According to OFR2, Zr3Sb2 [R-3m] has an atomic volume of 25 Å³/atom.
At the DFT (r2SCAN) level, CsNaHgSe2 [I-4m2] shows an atomic volume of 31 Å³/atom.
At the hybrid DFT (HSE06) level, Ti3Al [I4/mmm, No. 139] shows an atomic volume of 17 Å³/atom. As measured, Ti3Al (P63/mmc) has a volume of 16.72 Å³/atom (300 K, diffraction).
According to PET-MAD-S 1.6 (machine-learned potential), Ga2PBi [I-42d] has an atomic volume of 25 Å³/atom.